Calculated properties

hybrid DFT (HSE06) predicts that the trigonal Bi₂Sr₃(112̄0) surface in P3̄m1 (8.4 Å film) has a calculated smallest direct gap of 0.530 eV.

hybrid DFT (HSE06) predicts that the orthorhombic Cu₅PtSc₆(010) surface in Cmmm (6.8 Å film) has a density of states within about 0.2 eV of the Fermi energy of 0.606 states/eV per atom.

DFT (PBEsol) gives tetragonal O₅Sc₄ in I4/m a lowest zone-center optical phonon frequency (negative if imaginary) of 190.7 cm⁻¹.

BEEF-vdW predicts that a neutral Zn interstitial in Ba3Pt4Zn7 in P-1 (28-atom cell, from the pure elements) (remark: doubtful: it includes the strain energy of another functional's geometry) has a ΔE_f of 0.60 eV.

DFT-LDA gives the orthorhombic Ca₂FP(010) surface in Pmmn (4.2 Å film) an ionization potential of 2.30 eV.

r2SCAN+rVV10 predicts that a sheet of SiC in R3m (3 layers) (remark: doubtful) has an electron affinity of 2.77 eV. Experiment gives SiC (4H, P63mc) an electron affinity of 3.17 eV.

MACE-MPA-0 (machine-learned potential) predicts that monoclinic BrClO₄Sb₂Sr₂ in Pm has an enthalpy of formation of -2.19 eV/atom.

DFT (r2SCAN) predicts that MoB-type BW has a mean atomic volume of 10.4 Å³ per atom. Measurements on BW (I41/amd) find a volume of 10.27 Å³/atom (diffraction).